Computed values

crystal; symmetry; case; functional; remark; result; experiment
NaLiO8Cl2; Amm2; (010) surface, 10.2 Å film; HSE06@PBE; -; calculated band gap 7.39 eV; -
α-tin(II) sulfide(010) surface; #62; slab thickness = 8.0 Å; optB86b-vdW; -; ionization energy 5.22 eV; SnS (Pnma): ionisation energy 4.71 eV (single crystal, 300 K, XPS)
MoPI; P63mc; sheet, 3 layers; DFT (LDA); doubtful; work function 5.39 eV; -
rhombohedral SnGe9; #160; neutral germanium-site vacancy (V(Ge)) (site 7 of 9), supercell size: 30 atoms, chemical potential limit: Sn-rich; DFT-PBE; doubtful: it includes the strain energy of another functional's geometry; formation energy 1.76 eV; -
trigonal Al2AsSb; #156; germanium atom occupying an antimony lattice site (Ge(Sb)), substitution level 1/9; DFT-PBE; -; "calculated widest gap near the Fermi level 0.247 eV; calculated gap between filled and empty levels 0.000 eV"; -
In2Ga2As3Sb; R3m; -; DFT-PBEsol; -; volume 26.9 Å³/atom; -
K; Im-3m; -; PBE+D2; -; calculated band gap 0.00 eV; band gap 0 eV (bcc, a metal, no gap)
vacancy-ordered double perovskite Rb2PtCl6; Fm-3m; -; DFT-PBEsol; -; "mean electronic relative permittivity 3.355; long-wavelength refractive index (mean over directions) 1.832; birefringence (extraordinary less ordinary index) 0.000"; refractive index 1.817 (powder, at 589 nm, grain immersion in white light)
rhombohedral zirconium nitride chloride; #166; sheet, 3-layer-thick film; DFT (r2SCAN); -; ionization energy 6.84 eV; -
trigonal CdMgSSe(11-20) surface; #156; slab thickness = 16.7 Å; MACE-MPA-0 (machine-learned potential); -; surface energy 0.35 J/m2; -
graphite (C); P63/mmc; sheet, 5 layers; rev-vdW-DF2; -; work function 4.49 eV; C (graphene monolayer, P63/mmc): work function 4.63 eV (monolayer, ultraviolet photoelectron spectroscopy)
tetragonal SnHfSr2O6(100) surface; #87; slab thickness = 5.6 Å; RPBE; doubtful: it includes the strain energy of another functional's geometry; surface energy 0.96 J/m2; -
orthorhombic HfTi2CN2; #71; bismuth atom occupying a titanium lattice site (Bi(Ti)), doped with 25% bismuth, biaxially strained by -0.8% in the ordered crystal's own (100) plane; DFT-PBEsol; -; density of states within about 0.4 eV of the Fermi level 0.333 states/eV per atom; -
WC-type niobium mononitride(11-20) surface; -; slab thickness = 8.8 Å; PBE+rVV10L; doubtful: it includes the strain energy of another functional's geometry; surface energy 3.30 J/m2; -
θ-CuAl2; #140; palladium atom occupying a copper lattice site (Pd(Cu)), substitution level 1/8; DFT-PBEsol; -; "lattice constant a 6.017 Å; lattice constant c 4.859 Å; mean distance from the doped site to its 10 nearest neighbours 2.569 Å; change in volume per atom 1.252 %"; -
monoclinic Ga2In2AlP3As2; #8; -; PET-OMat-S (machine-learned potential); -; formation energy -0.34 eV/atom; -